First-principles data

[PBEsol] La4TiAsTe2 [P2/m]: atomic volume = 31.1 Å3/atom
[MACE-MPA-0 (machine-learned potential)] ZnWN₂ [P6₃/mmc] (remark: doubtful: it relaxed to a cell whose proportions differ from the given one's by over 8%): atomic volume = 10.2 Å3/atom
[vdW-DF-cx] La2TiZnSb2O2 [P-4m2]: atomic volume = 21.0 Å3/atom
[SevenNet-l3i5+D3(BJ) (machine-learned potential)] C₆H₆ClNO [P2₁] (remark: doubtful: it relaxed to a cell whose proportions differ from the given one's by over 8%): atomic volume = 10.0 Å3/atom
[r²SCAN] Cd₂SnSiP₄ [I4̄]: atomic volume = 23.3 Å3/atom
[LDA] C6F6 [P21/c]: atomic volume = 11.0 Å3/atom [lab value: C6F6 (I41/a): volume 12.62 Å³/atom (125 K, diffraction)]
[PET-OMat-S (machine-learned potential)] Cu₂SnSe₂Te [Cmc2₁], at a pressure of 0.5 GPa: atomic volume = 25.4 Å3/atom
[SevenNet-l3i5+D3(BJ) (machine-learned potential)] AuAgF₆ [R3̄]: atomic volume = 15.2 Å3/atom
[r²SCAN] GaAl2Sb3 [P3m1]: atomic volume = 29.3 Å3/atom
[MACE-MPA-0 (machine-learned potential)] Rb₃RuH₆ [Fm3̄m], at a pressure of 3 GPa: atomic volume = 15.1 Å3/atom
[r²SCAN] TiNiCu₄Al₂ [Pmmm], +1% isotropic strain within the (010) plane: atomic volume = 12.8 Å3/atom
[PET-OMAD-S (machine-learned potential)] Cd₄MgSTe₄ [R3m]: atomic volume = 32.0 Å3/atom